Computed values

At the rigid-ion Morse (force field) level, Zr2GeSiO8 [#47] shows an atomic volume of 11.0 Å³/atom.
At the PBE level, GeSiO4 [#166] (remark: doubtful) shows an atomic volume of 19.2 Å³/atom.
At the MACE-MPA-0 (machine-learned potential) level, Sn3Ge3P8 [#166] shows an atomic volume of 22.0 Å³/atom.
At the PET-OMAD-S (machine-learned potential) level, HgAl2Se4 [Fd-3m] shows an atomic volume of 22.7 Å³/atom. In the lab, HgAl2Se4 (I-4) shows a volume of 24.99 Å³/atom (diffraction).
According to PBE, niobium mononitride (NbN) [#109] (-1.5% biaxial strain parallel to (001)) has an atomic volume of 10.7 Å³/atom. In experiments on unstrained NbN (Fm-3m), the volume is 10.47 Å³/atom (diffraction).
At the PBEsol level, Pb2Nb3Ta3 [#25] shows an atomic volume of 18.7 Å³/atom.
According to PBE, ZrWSe5 [I4mm] (at 6 GPa) has an atomic volume of 25.5 Å³/atom.
At the PBEsol level, rhombohedral Sb [R-3m] (-1.2% biaxial strain in the (0001) plane) shows an atomic volume of 29.5 Å³/atom. Experimentally, unstrained Sb (R-3m) has a volume of 30.20 Å³/atom (diffraction).